DFT results

When tetragonal ScPt3Al2 in P4/mmm is calculated with rSCAN, the density of states within about 0.2 eV of the Fermi level is 0.391 states/eV per atom. We ran B1WC on tetragonal MgZn2S3 in I-4m2 (under 1 GPa pressure) and found that its calculated band gap is 3.54 eV. When tetragonal CaMg2NSb in P4/mmm is calculated with MS2, the volume is 18.4 Å³/atom. When tetragonal KRbSr2Bi2 in P4mm is calculated with r²SCAN, the volume is 47.1 Å³/atom. We ran TASK on rhombohedral Hf2CrMn3 in R-3m (uniaxial strain ε = +1.5% along [1-100]) and found that its net magnetic moment is 1.71 μB/atom. When rhombohedral Hf3S2SeTe3 in R3 (-3% isotropic strain within the (0001) plane) is calculated with r2SCAN+D3(BJ), the strain normal to the (0001) plane is 1.477 %. When trigonal In6NP2As3 in P3m1 (+1% isotropic strain within the (0001) plane) is calculated with N12, the calculated band gap is 0.00 eV. When CoCu4In in F-43m is calculated with GAM (remark: not the ground state), the net magnetic moment is 0.28 μB/atom. We ran HSE06+D3(BJ) on rhombohedral ZrS2 (zirconium disulphide) in R-3m and found that its lowest optical phonon at the zone centre (negative if imaginary) is 173.3 cm⁻¹. When AgRhS2 in R-3m is calculated with SCAN, the hole mass (harmonic mean over directions) is 0.955 m_e. When RbNaMgO2 in C2/c (at 10 GPa) is calculated with HSE12, the calculated smallest direct gap is 5.547 eV. In experiments on unstrained SnSe2 (P-3m1), the smallest direct gap is 1.62 eV (optical measurement). When CdI2-type stannic selenide (uniaxial strain ε = +1% along [0001]) is calculated with HSE06+D3(BJ), the calculated smallest direct gap is 1.875 eV.